Calculated properties

compound  space group  method  remark  E$_{form}$ [eV atom⁻¹]  experiment
CaAuZn$_{2}$Ge  I4mm  r2SCAN  -  -0.51  -
LiZrPdIn  F$\bar{4}$3m  PBEsol  -  -0.61  -
Cu$_{8}$Ge  I4/mmm  SevenNet-0 (machine-learned potential)  -  0.00  -
VAuGa  P$\bar{6}$2m  MACE-MPA-0 (machine-learned potential)  not the ground state; doubtful: it relaxed to a cell whose proportions differ from the given one's by over 8%  -0.03  -
La$_{2}$RhAuC  P4/mmm  vdW-DF2  -  -0.75  -
RhNiAl$_{2}$  P4/mmm  optB86b-vdW  -  -0.85  -
CdHgZn$_{3}$Se$_{5}$  R3m  PET-OMAD-S (machine-learned potential)  -  -0.53  -
Ti$_{3}$TaIr$_{2}$  Cmmm  LDA  -  -0.68  -
TiCo$_{2}$Al$_{3}$  P4/mmm  PET-OMat-S (machine-learned potential)  -  -0.53  -
LiZnP  P6$_{3}$mc  r2SCAN  -  -0.63  -
TiAl3-type VPt$_{3}$  -  r2SCAN+rVV10  -  -0.51  formation enthalpy -110 kJ/mol (direct synthesis calorimetry at 1473 K)
BaBeSiO$_{4}$  Cm  MACE-MPA-0 (machine-learned potential)  -  -3.08  -
YHfAu$_{2}$Ge$_{2}$  P$\bar{3}$m1  HSE06  doubtful: it includes the strain energy of another functional's geometry  -0.63  -
Rb$_{2}$SiGeH$_{6}$  Pm  HSE06  -  -0.15  -
ZnAl$_{2}$O$_{4}$  Cmcm  PBEsol+D3  doubtful: it includes the strain energy of another functional's geometry  -2.70  ZnAl2O4 (cubic, Fd-3m): formation enthalpy -2067 kJ/mol, or -3.06 eV/atom
SrCuSb  P-6m2  HSE06  doubtful: it includes the strain energy of another functional's geometry  -0.81  -
HfGe$_{2}$  Fddd  PET-OMat-S (machine-learned potential)  -  -0.45  -
Y$_{3}$SbBi$_{2}$  P$\bar{3}$m1  HSE06  -  -1.24  -
ScInSSe  R3m  PET-OMat-S (machine-learned potential)  -  -1.24  -
RaPdBr6  R-3m  PBEsol  -  -1.11  -
SrPtP  P6$_{3}$/mmc  PBEsol+SOC  -  -1.09  -
AuCu$_{3}$  Pmmm  SCAN  doubtful: it includes the strain energy of another functional's geometry  -0.04  AuCu3 (Pm-3m): formation enthalpy -28.45 kJ/mol (quoted from Orr)
monoclinic Cl₂F₄KRbTi  Cm  SevenNet-0+D3(BJ) (machine-learned potential)  -  -2.84  -
Sr$_{4}$SeTe$_{3}$  Cmmm  WC  -  -1.81  -
GaAlBi$_{2}$  R3m  PET-OMat-S (machine-learned potential)  -  0.08  -
MgCd$_{3}$S$_{4}$  P3m1  HSE06  -  -0.98  -
RbLiCdS$_{2}$  I$\bar{4}$m2  r2SCAN  -  -1.25  -
Pb$_{2}$Hg$_{2}$STe$_{3}$  R3m  r2SCAN  -  -0.20  -
BiSb$_{3}$Se$_{2}$Te$_{4}$  R3m  r2SCAN+D3(BJ)  -  -0.23  -
Ru$_{2}$RhAl$_{3}$  P4/mmm  PET-OMat-S (machine-learned potential)  -  -0.80  -
LaRhH$_{6}$  R$\bar{3}$m  rSCAN  doubtful: it includes the strain energy of another functional's geometry  -0.54  -
SrIr2B2  Fddd  r2SCAN+SOC  -  -0.71  -